Calculated properties

When AsS2Sb2 (C2/m) is measured, the volume is 24.04 Å³/atom (diffraction). Within PBE, AsS2Sb2 (space group C2/m) is found to have a V/N of 25.7 A^3/atom.
Within r²SCAN+rVV10, Be2Mg3Te5 (space group Cmc2_1) is found to have a V/N of 28.6 A^3/atom.
Within r2SCAN, KB2PO6 (space group Fdd2) is found to have a V/N of 10.9 A^3/atom.
NaMg2Cd2P3 (space group R-3m) was studied in PBEsol, where its V/N equals 21.5 A^3/atom.
AlMnSi (space group I4mm) was studied in r2SCAN, where its V/N equals 11.9 A^3/atom.
Within r2SCAN, Cl2TeV2 (space group P6_3/mmc) is found to have a V/N of 23.3 A^3/atom.
When RbBF4 (Pnma) is measured, the volume is 15.61 Å³/atom (diffraction). rubidium tetrafluoroborate (space group F-43m) was studied in PBE, where its V/N equals 20.3 A^3/atom.
Within r²SCAN+U, Mn2FeSbO6 (space group R3) is found to have a V/N of 11.3 A^3/atom.